DFT results

- monoclinic SnSi<sub>2</sub>CGe<sub>2</sub> in Cm: LDA computed band gap 0.00 eV
- rhombohedral ordered TiPtGe<sub>0.5</sub>Si<sub>0.5</sub>(11-20) slab in R3m, 10.4-Å-thick slab: r2SCAN γ<sub>surf</sub> 2.20 J m⁻²
- zinc-blende CdTe in F-43m, (110) surface, 11.5 Å film: HSE06@PBE ionisation energy 5.64 eV [measured: ionisation energy 5.8 eV ((110) face)]
- L10 NiZn(110) slab in P4/mmm, 11.5-Å-thick slab: PBE average nearest-neighbour interatomic distance 2.493 Å, extent of the slab's atomic coordinates along the surface normal 9.795 Å, shortest nearest-neighbor distance 2.441 Å